Simulation summary

Crystal & Space group & Case & measured & Functional & Remark & Result \\
\hline
hexagonal FLi & No. 194 & - & FLi (Fm-3m): volume 8.17 Å³/atom (diffraction) & r2SCAN & - & volume per atom 9 Å3/atom \\
monoclinic Ta$_{2}$Te$_{3}$ & No. 12 & - & - & rev-vdW-DF2 & - & net spin moment 0.0 Bohr magnetons per atom \\
(011) monoclinic Cr$_{2}$N$_{5}$Ti$_{2}$ surface & No. 12 & - & - & r2SCAN & - & surface energy per unit area 1.4 J m-2 \\
(0001) hexagonal BiN$_{2}$Zr$_{3}$ surface & No. 194 & - & - & r2SCAN & - & surface energy per unit area 0.5 J m-2 \\
monoclinic K$_{2}$S$_{5}$SbV & No. 11 & - & - & an optimally tuned hybrid (PBE-based, with a spin-orbit correction) & - & calculated band gap indirectness (E$_{dir}$ − E$_{g}$) from the optimally tuned hybrid 0.00 eV \\
Ca2Ir2Al & C2/c & - & - & r2SCAN & - & ΔH$_{f}$ -0.7 eV/atom \\
orthorhombic F$_{40}$Mg$_{13}$NbV$_{6}$ & No. 47 & - & - & r2SCAN+U & - & ΔH$_{f}$ -3.5 eV/atom \\
(130) orthorhombic AlNbPt surface & No. 63 & - & - & r2SCAN & - & work function 4.6 eV \\
tetragonal Be$_{2}$GdHg$_{16}$LiSe$_{20}$ & No. 81 & - & - & HSEsol & - & ΔH$_{f}$ -0.5 eV/atom \\
tetragonal BaO$_{5}$SiSr$_{2}$ & No. 140 & - & - & HSE06 & - & volume per atom 15 Å3/atom \\
Mg4MnO5 & I4/m & - & - & r2SCAN+U & - & volume per atom 10 Å3/atom \\
Ti2V2AlC3 & P63/mmc & - & - & r2SCAN & - & volume per atom 11 Å3/atom \\
MgBe8C3N2 & P-3m1 & - & - & r2SCAN & - & volume per atom 7 Å3/atom \\
(112) orthorhombic Co$_{2}$NiSc$_{2}$Si surface & No. 63 & - & - & RPBE & on (112), next to Co, Ni and Sc & activation barrier E$_{a}$ for N$_{2}$(ads) dissociation calculated with the RPBE functional 0.92 eV; RPBE transition-state energy for N$_{2}$ dissociation -0.03 eV; final-state energy E$_{FS}$ for N$_{2}$ dissociation (adjacent fragments, RPBE) -1.67 eV \\
tetragonal Al$_{2}$As$_{4}$CdSn & No. 121 & - & - & r2SCAN+rVV10 & - & net spin moment 0.0 Bohr magnetons per atom \\
tetragonal Co$_{2}$Pd$_{2}$Pt & No. 139 & - & - & r2SCAN & - & K$_{0}$ 203 GPa \\
Pb26BeS27 & R3m & no spin & - & r2SCAN+rVV10 & - & volume per atom 26 Å3/atom \\
Cu3OCl & P213 & - & - & r2SCAN+rVV10 & - & calculated energy band gap 1.5 eV \\
monoclinic AsBi$_{3}$O$_{6}$ & No. 15 & - & - & HSE06 & - & calculated energy band gap 3.0 eV \\
triclinic Mo$_{2}$O$_{35}$V$_{2}$W$_{8}$ & No. 1 & - & - & r2SCAN+rVV10 & - & K$_{0}$ 46 GPa \\
hexagonal BrC$_{10}$Ga$_{5}$Hf$_{14}$Sc$_{2}$ & No. 194 & - & - & r2SCAN & - & ΔH$_{f}$ -1.0 eV/atom \\
Zr14NbAg2Hg2Sn & P42/m & (130) surface & - & r2SCAN+rVV10 & - & surface energy per unit area 2.1 J m-2 \\
rhombohedral FeNi$_{2}$O$_{6}$Ta & No. 146 & - & - & HSE06 & - & largest atomic magnetic moment 3.91 μB; saturation magnetisation μ_0M_s 0.11 T; energetic preference for ferromagnetism over the lowest-lying alternative ordering -63 meV per magnetic atom \\
monoclinic Mg$_{2}$O$_{3}$Zn & No. 11 & - & - & r2SCAN+rVV10 & - & calculated minimum direct band gap 3.95 eV \\
LiZnAsO4 & R3 & neutral O vacancy, O-rich & - & r2SCAN & - & formation energy 3.0 eV \\
Ti3NbGaGe7 & Imm2 & - & - & r2SCAN & - & volume per atom 16 Å3/atom \\
hexagonal B$_{24}$Li$_{4}$NaTi$_{10}$ & No. 191 & - & - & r2SCAN & - & net spin moment 0.0 Bohr magnetons per atom \\
orthorhombic In$_{2}$K$_{2}$Te$_{3}$ & No. 42 & - & - & r2SCAN+rVV10 & - & ΔH$_{f}$ -0.7 eV/atom \\
hexagonal C$_{5}$GeSi$_{4}$ & No. 186 & B$_{C}$ center & - & the study of a defect (r2SCAN+rVV10, against HSE06's band edges) & - & formation energy of the defect with the Fermi level at mid-gap, under growth conditions that favour it 1.39 eV \\
cubic Ni$_{2}$O$_{7}$Sc$_{2}$ & No. 227 & - & - & r2SCAN+U & - & net spin moment 0.0 Bohr magnetons per atom \\
tetragonal Ir$_{3}$RhSi$_{2}$ & No. 115 & - & - & r2SCAN & - & ΔH$_{f}$ -0.6 eV/atom \\
orthorhombic C$_{3}$Ta$_{2}$Zr & No. 71 & ion: H, by: interstitial, directions: 1 & - & r2SCAN (on a learned potential's structures, which DFT didn't relax again where its forces were small, with any size correction from that potential's own relaxations) & - & hydrogen interstitial migration energy along the most favorable pathway 0.47 eV \\